Simulation summary

| crystal | symmetry | functional | remark | theoretical energy band gap [eV] | measured |
|---|---|---|---|---|---|
| CaSn2F11 | Ibam | HSE06 | - | 4.48 | - |
| monoclinic C3H7N3O5 | C2/c | r2SCAN+rVV10 | - | 5.41 | - |
| cubic MgRu2Si | Fm-3m | HSE06 | - | 0.00 | - |
| orthorhombic ScCoC2 | Amm2 | r2SCAN | - | 0.00 | - |
| monoclinic CuCrP2S6 | P2_1/c | HSE06 | - | 2.31 | - |
| PbBiO2F | P3m1 | HSE06 | - | 3.13 | - |
| tetragonal NiS | P4_2/mnm | r2SCAN | - | 0.00 | NiS (hexagonal NiAs-type, low-temperature phase, P63/mmc): band gap = 0.15 eV (single crystal, optical reflectivity) |
| orthorhombic Na2Li3CoO4 | Pnnm | r2SCAN+U | - | 1.89 | - |
| triclinic Sr2CoMoO6 | P-1 | GW (G0W0@r2SCAN) | - | 1.22 | - |
| tetragonal Cu2MnAlSe4 | I-4 | HSE06 | - | 0.00 | - |
| orthorhombic Ba2MnAs2 | Ibam | HSE06 | - | 1.23 | - |
| monoclinic CuUO4 | P2_1/c | HSE06 | - | 3.20 | - |
| Sr2DyRuO6 | P21/c | HSE06 | 4f levels left out | 2.38 | - |
| orthorhombic SrCeCuSe2S | Cmcm | HSE06 | - | 2.01 | - |
| La2YSnN | P4/mmm | r2SCAN+rVV10 | - | 0.00 | - |
| monoclinic Cs8O3Br2 | C2/m | HSE06 | - | 2.17 | - |
| orthorhombic K3LiTe2 | Ibam | r2SCAN+rVV10 | - | 2.44 | - |
| YBi2O4I | P4/mmm | GW (G0W0@r2SCAN) | - | 2.71 | - |
| monoclinic Rb2CdSbH | P2_1/m | HSE06 | - | 2.07 | - |
| tetragonal AmSF | P4/nmm | HSE06 | - | 1.28 | - |
| tetragonal LaMgBi2 | P4/mmm | r2SCAN+rVV10 | - | 0.00 | - |
| monoclinic K2CeBr4Cl2 | C2/m | HSE06 | - | 2.62 | - |
| tetragonal K2(N3)I | P4/mbm | HSE06 | - | 5.08 | - |
| Cu2AlGeS4 | I-42m | r2SCAN | - | 0.00 | - |